Q: What does HSE06 hybrid DFT give for Sr3CaPb2Sn2O12 [P1, no. 1]?
A: The volume is 13.6 Å³/atom.

Task: estimate the DFT (PBEsol) result for metallic rhodium [P6_3/mmc, no. 194].
Answer: volume 13.5 Å³/atom
In the lab, Rh (Fm-3m) shows a volume of 13.75 Å³/atom (diffraction).

Task: estimate the r2SCAN meta-GGA result for Sr2AgAu3Al6 intermetallic [P-6m2, no. 187].
Answer: volume 20.0 Å³/atom

Task: estimate the PET-MAD-S 1.6 (machine-learned potential) result for Li2ZnGeS4 [I-42m, no. 121].
Answer: volume 19.7 Å³/atom
Measurements on Li2ZnGeS4 (Pc) find a volume of 19.84 Å³/atom (296 K, diffraction).

Task: estimate the r2SCAN-L result for titanium palladium germanide (TiPdGe) [P-62m, no. 189].
Answer: volume 15.7 Å³/atom
Measurements on it find a volume of 15.52 Å³/atom (293 K, diffraction).

Task: estimate the DFT (PBEsol) result for Ge2SiC [Pmm2, no. 25] ((001) biaxial strain, ε = +3%) (remark: doubtful: the k-mesh, or the interpolation on it, may be too coarse).
Answer: volume 16.4 Å³/atom

Task: estimate the DFT-LDA result for NaBa4CuC2O10 [I-42m] (at 12 GPa).
Answer: volume 12.4 Å³/atom

Task: estimate the HSE06 hybrid DFT result for strontium palladium germanide (SrPdGe3) [I4mm, no. 107].
Answer: volume 20.6 Å³/atom

Q: What does rigid-ion Morse (force field) give for SrCa5O6 [C2/m] (-1.5% biaxial strain in the (001) plane)?
A: The volume is 13.9 Å³/atom.

Q: What does r2SCAN meta-GGA give for Li2SiSe3 [Imm2, no. 44]?
A: The volume is 22.7 Å³/atom.

Task: estimate the N12-SX result for cubic zinc(II) selenide (under 2 GPa pressure).
Answer: volume 22.2 Å³/atom
When ZnSe (F-43m) at ambient pressure is measured, the volume is 22.76 Å³/atom (diffraction).

Task: estimate the r2SCAN+rVV10 result for ordered WS0.5Se1.5 [P-1, no. 2].
Answer: volume 21.1 Å³/atom

Task: estimate the r2SCAN meta-GGA result for silver gold aluminum oxide (AgAuAl2O4) [P-6m2, no. 187].
Answer: volume 11.1 Å³/atom

Q: What does r2SCAN meta-GGA give for CaCu2AgZn2 intermetallic [P-3m1, no. 164]?
A: The volume is 17.3 Å³/atom.

Q: What does DFT (PBEsol) give for Sr2PtPd3 intermetallic [R-3m, no. 166] ((10-10) biaxial strain, ε = +1.6%)?
A: The volume is 19.9 Å³/atom.

Task: estimate the DFT (PBEsol) result for La2Bi intermetallic [I4/mmm, no. 139].
Answer: volume 32.7 Å³/atom